First-principles data

We ran r2SCAN+rVV10 on magnesium beryllium sulfide (MgBeS2) in I-42d, no. 122 and found that its formation enthalpy is -1.4 eV atom⁻¹. When Rb2CuPd2S4 in Pm is calculated with r2SCAN+rVV10, the formation enthalpy is -0.8 eV atom⁻¹. When zinc gold indium oxide (Zn2AuInO4) in R3m, no. 160 is calculated with DFT-r2SCAN, the formation enthalpy is -1.4 eV atom⁻¹. We ran DFT-r2SCAN on samarium technetium boride (SmTc3B2) in P6/mmm, no. 191 and found that its formation enthalpy is -0.3 eV atom⁻¹. When NbB2 (P6/mmm) is measured, the formation enthalpy is -180 kJ/mol (give or take 0.016, one of five measurements, from −0.60 to −0.85 eV, at 298 K). When hexagonal NbB2 is calculated with DFT-r2SCAN, the formation enthalpy is -0.8 eV atom⁻¹. When holmium ruthenium boride (HoRuB2) in Pnma, no. 62 is calculated with DFT-r2SCAN, the formation enthalpy is -0.7 eV atom⁻¹. We ran r2SCAN+rVV10 on In2GeS5 in P-1, no. 2 and found that its formation enthalpy is -0.6 eV atom⁻¹. When zirconium molybdenum oxide (ZrMo2O8) in C2/m, no. 12 is calculated with r2SCAN+rVV10, the formation enthalpy is -2.6 eV atom⁻¹. We ran r2SCAN+rVV10 on CoAl2Se4 in P-421m and found that its formation enthalpy is -0.8 eV atom⁻¹. When NbCO4 in Cmm2, no. 35 is calculated with r2SCAN+rVV10, the formation enthalpy is -2.1 eV atom⁻¹. We ran DFT-r2SCAN on magnesium niobium nitride (Mg2NbN3) in Cmcm, no. 63 and found that its formation enthalpy is -1.1 eV atom⁻¹. We ran r2SCAN+rVV10 on Mg4SnO5 in P4mm and found that its formation enthalpy is -2.6 eV atom⁻¹.